We ran LDA on h-BN (uniaxially strained by +1.6% along [11-20], zero transverse strain) (remark: doubtful) and found that its reciprocal of the direction-averaged inverse hole effective mass is 0.896 m_0.
When BaHgO2 (R-3m) is calculated with SevenNet-l3i5 (machine-learned potential), the Voigt–Reuss–Hill shear modulus is 9.09 GPa, the Young's modulus (Voigt–Reuss–Hill average) is 25.33 GPa, the elastic stiffness constant C11 is 50.89 GPa, the elastic stiffness constant C12 is 21.11 GPa, the elastic stiffness constant C13 is 32.48 GPa and the elastic stiffness constant C33 is 112.9 GPa.
When ordered MoSe0.5Te1.5 (P3m1) is calculated with LDA (remark: doubtful: it includes the strain energy of another functional's geometry), the ΔHf is -0.34 eV/atom.
We ran revPBE on KScF4 (I-4m2) and found that its reciprocal of the direction-averaged inverse hole effective mass is 4.532 m_0.
We ran PBE on Au3Ag2In2Sn2 (Imm2) (-2.25% biaxial strain in the (100) plane, other dimensions held) and found that its calculated bandgap is 0.00 eV.
When Sr2BiTaO6 (I4/m) is calculated with LAK, the calculated bandgap is 3.29 eV.
We ran LDA on GaInAsSb (P3m1) and found that its lattice parameter a is 4.261 Å, its lattice constant c is 7.028 Å, its crystallographic density Dx is 5.728 g/cm^3 and its average nearest-neighbor distance ⟨dNN⟩ is 2.530 Å.
When ordered MoS1.5Te0.5 (Imm2) (uniaxial strain ε = -1.6% along [100]) is calculated with PBE+D3(BJ) (remark: doubtful: the gap is so narrow that the bands may be inverted), the reciprocal of the direction-averaged inverse hole effective mass is 1.480 m_0.
As measured, CaTiO3 (orthorhombic perovskite, Pnma) has a smallest direct gap of 3.5 eV (Gamma-Gamma, approximate). When cubic CaTiO3 is calculated with HSE03, the calculated Eg^dir is 3.680 eV.
When C15 CaPt2 is calculated with PBE, the cell volume per atom is 19.1 Å^3/atom.
We ran r2SCAN on Ta2CGe (R-3m) and found that its electronic density of states near the Fermi level (within about 0.2 eV) is 0.557 states/eV per atom and its average electron speed at the Fermi level is 5.828 10⁵ m/s.
We ran PBEsol on InGaAlN3 (Cm) ((001) plane strained biaxially by -1.5%, remaining dimensions unchanged) and found that its average nearest-neighbor distance ⟨dNN⟩ is 1.932 Å, its shortest Ga–neighbor distance in the first coordination shell is 1.888 Å and its maximum distance from Ga to its first-shell neighbors is 1.971 Å.
We ran PBE on Na3Mn4Ge4 (I-43m) and found that its lattice parameter a is 7.576 Å.
When Hf2ZrNbO8 (C222) is calculated with PBE (remark: doubtful), the electronic density of states near the Fermi level (within about 0.4 eV) is 0.322 states/eV per atom.
We ran SevenNet-0 (machine-learned potential) on Sr2ZrIrO6 (P4/mmm) and found that its min. optical phonon freq. at Γ (imag. as negative) is -66.54 cm⁻¹.
We ran PET-MAD-S 1.6 (machine-learned potential) on PtSb (P63/mmc) (hexagonal wurtzite as starting point) and found that its cell volume per atom is 24.6 Å^3/atom.
When Hf2Ta3C5 (R-3m) (pressurized to 1.5 GPa) is calculated with r2SCAN, the electronic density of states near the Fermi level (within about 0.2 eV) is 0.238 states/eV per atom.
In the lab, CaB6 (Pm-3m) shows a density of 2.49 g/cm³ (cubic) and a = 4.154 Å (cubic). We ran PBE on CaB6 (Pm-3m) and found that its crystallographic density Dx is 2.447 g/cm^3, its average nearest-neighbor distance ⟨dNN⟩ is 1.869 Å, its lattice parameter a is 4.145 Å and its mean Ca-site bond distance (CN = 24) is 3.048 Å.
When ordered NaBr0.75Cl0.25 (Pm-3m) ((001) plane strained biaxially by +2%, remaining dimensions unchanged) is calculated with SCAN, the calculated Eg^dir is 5.099 eV.
We ran HSE06@PBE on HfPtS4 (P2/m) (uniaxial strain ε = +1.6% along [001]) and found that its calculated Eg^dir is 1.819 eV.
We ran MACE-MPA-0 (machine-learned potential) on CSiO4 (F-43m) and found that its longitudinal sound velocity vl (polycrystalline) is 11.40 km/s, its vt (polycrystal) is 5.748 km/s and its Debye temperature from elastic constants is 806.5 K.
In the lab, unstrained MoP (P-6m2) shows a highest zone-centre phonon of 409 cm⁻¹ (single crystal, Raman at room temperature). We ran PET-MAD-S 1.6 (machine-learned potential) on WC-type MoP (-2.4% isotropic strain within the (0001) plane) (remark: without LO-TO splitting) and found that its ω_max(Γ) is 373 cm⁻¹.
We ran rev-vdW-DF2 on SnZnSSe (P-6m2) (pressurized to 4 GPa) and found that its calculated Eg^dir is 0.349 eV.
We ran r2SCAN on a 2D sheet of ordered InSe0.75S0.25 (under an in-plane biaxial strain of +0.8%) (remark: doubtful) and found that its reciprocal of the direction-averaged inverse hole effective mass is 5.064 m_0.
When Ca2BiTaO6 (P4/mmm) is calculated with LDA, the min. optical phonon freq. at Γ (imag. as negative) is -269.0 cm⁻¹.
We ran PBEsol on Nb3VC3Si (P3m1) (uniaxial strain ε = -3% along [1-100]) and found that its electronic density of states near the Fermi level (within about 0.4 eV) is 0.498 states/eV per atom.
We ran PBEsol on Fe2ZrSi2 (I4/mmm) (+2.4% isotropic strain within the (001) plane) and found that its cell volume per atom is 13.8 Å^3/atom.
As measured, Co (Fm-3m) has a density of 8.7 g/cm³ (α, fcc, high-temperature phase). We ran PBEsol on fcc Co (remark: doubtful) and found that its crystallographic density Dx is 9.426 g/cm^3.
When MoAg (P-6m2) (cell parameters taken from CoAg) is calculated with PBEsol, the electronic density of states near the Fermi level (within about 0.2 eV) is 0.654 states/eV per atom and the average electron speed at the Fermi level is 6.286 10⁵ m/s.
We ran PBEsol on IrPtGeSi (P21/m) (uniaxially strained by -4.5% along [010], zero transverse strain) and found that its calculated bandgap is 0.00 eV.
When Co3Ag3In2Bi2 (Pmm2) is calculated with PBEsol, the cell volume per atom is 19.0 Å^3/atom.
When ordered Sn0.5Si0.5O2 (Cmmm) (+0.75% isotropic strain within the (001) plane) is calculated with rigid-ion Morse (force field), the cell volume per atom is 10.2 Å^3/atom.